Experiment gives CdCs2Ge3S8 (P212121) a = 7.419, b = 12.51, c = 17.084 Å (293 K, diffraction, on the paper's own axes). We ran r²SCAN+D3 on CdCs<sub>2</sub>Ge<sub>3</sub>S<sub>8</sub> in P2<sub>1</sub>2<sub>1</sub>2<sub>1</sub> and found that its lattice parameter a is 7.437 Å, its b is 12.415 Å and its c is 17.128 Å. Experimentally, LuCoC2 (Amm2) has a Debye temperature of 444 K (orthorhombic CeNiC2-type, calorimetric, low temperature specific heat). We ran OFR2 on LuCoC2 in Amm2 and found that its P-wave velocity is 5.88 km s⁻¹, its transverse sound velocity is 3.32 km s⁻¹ and its Debye temperature T<sub>D</sub> is 486 K. Experimentally, PtSe2 (1T, P-3m1) has a band gap of 0.62 eV (film, bilayer, scanning tunneling spectroscopy). We ran r²SCANh on PtSe2 in P-3m1 and found that its calculated band gap E<sub>g</sub> is 1.07 eV. When skutterudite EuRu4Sb12 is calculated with r²SCAN0, the atomic volume is 23.3 Å³ per atom.